At the PBEsol level, Ag3Sb (Pmm2) (+1% biaxial strain in the (001) plane) shows a volume per atom of 19.0 Å³/atom. As measured, unstrained Ag3Sb (Pmm2) has a volume of 18.93 Å³/atom (diffraction).